Task: estimate the vdW-DF3-opt2 result for LaGe2Al2 in I4/mmm.
Answer: average volume per atom 20.4 Å^3/atom
Measurements on LaGe2Al2 (P-3m1) find a volume of 22.43 Å³/atom (diffraction).

Task: estimate the r2SCAN result for Y3BiO7 in Cmcm.
Answer: average volume per atom 13.8 Å^3/atom

Q: What does LAK give for rhombohedral barium strontium oxide (Ba$_3$SrO$_3$) in R3m?
A: The average volume per atom is 31.3 Å^3/atom.

Task: estimate the MS1 result for blue gold (AuIn$_2$) (uniaxial [111] strain of -1.6%).
Answer: average volume per atom 23.2 Å^3/atom
In experiments on unstrained AuIn2 (Fm-3m), the volume is 22.91 Å³/atom (diffraction).

Q: What does LDA give for Ta8CuRuRh2 intermetallic in I4/mmm, #139?
A: The average volume per atom is 16.0 Å^3/atom.

Task: estimate the r2SCAN+rVV10 result for monoclinic Cu$_2$CdSnSSe$_3$ in Cm (uniaxial [010] strain of +3%).
Answer: average volume per atom 23.5 Å^3/atom

Task: estimate the LDA result for orthorhombic indium gallium aluminum antimonide (In$_2$Ga$_4$AlSb$_7$) in Imm2.
Answer: average volume per atom 29.5 Å^3/atom

Q: What does HSE06 give for CaLaCuGa in F-43m?
A: The average volume per atom is 25.1 Å^3/atom.

Q: What does HSE06 give for rhombohedral magnesium metastannate in R32?
A: The average volume per atom is 11.2 Å^3/atom.

Task: estimate the HSE06 result for ZrGaAl2 in Fmmm.
Answer: average volume per atom 17.5 Å^3/atom

Task: estimate the r2SCAN+SOC result for tetragonal ZrPdCu intermetallic in I4mm.
Answer: average volume per atom 16.3 Å^3/atom

Task: estimate the PBEsol result for trigonal barium platinum tungsten oxide (BaPtWO$_6$) in P312.
Answer: average volume per atom 15.1 Å^3/atom

Q: What does r2SCAN give for tetragonal Sc$_2$HfCu intermetallic in P4/mmm (uniaxial [001] strain of +1%)?
A: The average volume per atom is 20.2 Å^3/atom.

Task: estimate the PBEsol result for Zn3CdIn2P2N8 in P1.
Answer: average volume per atom 11.9 Å^3/atom

Q: What does PBEsol give for tetragonal MgPt$_6$Ga intermetallic in P4/mmm?
A: The average volume per atom is 14.8 Å^3/atom.

Task: estimate the r2SCAN result for monoclinic titanium molybdenum tungsten carbide (Ti$_4$MoWC$_4$) in Pm.
Answer: average volume per atom 11.6 Å^3/atom

Q: What does SCAN+rVV10 give for rhombohedral BaSrSeTe in R3m?
A: The average volume per atom is 36.6 Å^3/atom.

Task: estimate the LAK result for V3Ru in Fm-3m.
Answer: average volume per atom 13.7 Å^3/atom

Task: estimate the LDA result for rhombohedral ordered In$_{0.6}$Ga$_{0.4}$As in R3m ((0001) plane strained biaxially by -1.5%).
Answer: average volume per atom 24.9 Å^3/atom

Task: estimate the optPBE-vdW result for KZrAsO5 in C2/c.
Answer: average volume per atom 15.0 Å^3/atom

Task: estimate the SG4 result for rhombohedral tungsten vanadium carbide (WV$_2$C$_2$) in R-3m.
Answer: average volume per atom 10.6 Å^3/atom

Task: estimate the r2SCAN-L result for VPt in P4/mmm (+1% biaxial strain in the (001) plane).
Answer: average volume per atom 14.4 Å^3/atom
In experiments on unstrained VPt (P4/mmm), the volume is 14.08 Å³/atom (diffraction).

Q: What does HSE06+D3(BJ) give for In2Ga2STe3 in P3m1?
A: The average volume per atom is 29.0 Å^3/atom.

Q: What does vdW-DF3-opt2 give for W3Te4 in P63/m?
A: The average volume per atom is 23.9 Å^3/atom.

Task: estimate the PBEsol result for cubic TiPdPb intermetallic in F-43m.
Answer: average volume per atom 20.1 Å^3/atom

Q: What does WC give for YZr2N3 in I4/mmm (+0.5% biaxial strain in the (001) plane)?
A: The average volume per atom is 12.7 Å^3/atom.

Task: estimate the PBEsol result for orthorhombic tungsten titanium silicide (WTi$_3$Si$_4$) in Pmm2.
Answer: average volume per atom 14.5 Å^3/atom

Q: What does B1WC give for NiAs-type BaO in P63/mmc?
A: The average volume per atom is 19.7 Å^3/atom.

Task: estimate the HSE06+D3 result for hexagonal ordered Ga$_{0.5}$Al$_{0.5}$Se in P-6m2.
Answer: average volume per atom 25.2 Å^3/atom

Q: What does r2SCAN give for tetragonal gold oxide (Au$_4$O$_3$) in I4$_1$/amd?
A: The average volume per atom is 16.5 Å^3/atom.

Task: estimate the HSEsol result for BaPd2Pt2Ag in Imm2.
Answer: average volume per atom 18.7 Å^3/atom

Task: estimate the rVV10 result for rhombohedral InGaSSe$_2$ in R3m.
Answer: average volume per atom 25.6 Å^3/atom